{"compound": "ErNiGe2", "space_group": "Cmcm", "method": "r2SCAN meta-GGA", "volume [Å³ per atom]": 17.2, "measured": "ErNiGe2 (Immm): volume 17.06 Å³/atom (293 K, diffraction)"}
{"compound": "Cr2Na2Se6U", "space_group": "C2/m", "method": "r2SCAN meta-GGA", "volume [Å³ per atom]": 24.2}
{"compound": "Mn3Ni2O24P6W", "space_group": "P1", "method": "r2SCAN+U", "volume [Å³ per atom]": 12.2}
{"compound": "Cu2LuO2Se2Tb", "space_group": "P4mm", "method": "r2SCAN meta-GGA", "volume [Å³ per atom]": 16.1}
{"compound": "TiCr3Al2C2", "space_group": "P3m1", "method": "r2SCAN meta-GGA", "volume [Å³ per atom]": 11.9}
{"compound": "Ag2Cs3H6Na", "space_group": "P-3m1", "method": "r2SCAN meta-GGA", "volume [Å³ per atom]": 23.7}
{"compound": "Ag6Br12Mo", "space_group": "R-3", "method": "r2SCAN+rVV10", "volume [Å³ per atom]": 26.7}
{"compound": "C14H12N2O5S", "space_group": "P2_1", "method": "r2SCAN+rVV10", "volume [Å³ per atom]": 9.6}
{"compound": "Ag5AuZn2", "space_group": "Pbam", "method": "r2SCAN meta-GGA", "volume [Å³ per atom]": 16.5}
{"compound": "AlCr3V", "space_group": "Cm", "method": "r2SCAN meta-GGA", "volume [Å³ per atom]": 13.4}
{"compound": "Ba2Cu4O8Tm", "space_group": "Cmmm", "method": "r2SCAN meta-GGA", "volume [Å³ per atom]": 13.3}
{"compound": "AuHf2Ir", "space_group": "P4/mmm", "method": "r2SCAN meta-GGA", "volume [Å³ per atom]": 18.4}
{"compound": "Hg2K2SeTe2", "space_group": "C2/m", "method": "r2SCAN+rVV10", "volume [Å³ per atom]": 34.3}
{"compound": "As3GeLa8Te4", "space_group": "R-3m", "method": "r2SCAN+rVV10", "volume [Å³ per atom]": 31.7}
{"compound": "ThPuTe6", "space_group": "Amm2", "method": "r2SCAN+rVV10", "volume [Å³ per atom]": 31.2}
{"compound": "SrCa2Cu6", "space_group": "P6/mmm", "method": "r2SCAN meta-GGA", "volume [Å³ per atom]": 20.2}
{"compound": "Ag4O19Ru6", "space_group": "I23", "method": "r2SCAN meta-GGA", "volume [Å³ per atom]": 12.8}
{"compound": "BaPd2Ge2", "space_group": "Cmcm", "method": "r2SCAN meta-GGA", "volume [Å³ per atom]": 23.3}
{"compound": "AgBaSn3", "space_group": "I4mm", "method": "r2SCAN meta-GGA", "volume [Å³ per atom]": 29.0}
{"compound": "EuRbSb", "space_group": "P4/nmm", "method": "r2SCAN+rVV10", "volume [Å³ per atom]": 42.9}
{"compound": "silver tantalate", "space_group": "R-3", "method": "r2SCAN meta-GGA", "volume [Å³ per atom]": 13.6, "measured": "AgTaO3 (R3c): volume 12.10 Å³/atom (diffraction)"}
{"compound": "ZrMo3Fe8", "space_group": "P3m1", "method": "r2SCAN meta-GGA", "volume [Å³ per atom]": 13.5}
{"compound": "CoGeZr", "space_group": "Pnma", "method": "r2SCAN meta-GGA", "volume [Å³ per atom]": 15.6}
{"compound": "KRbSiTe3", "space_group": "P-1", "method": "r2SCAN+rVV10", "volume [Å³ per atom]": 38.6}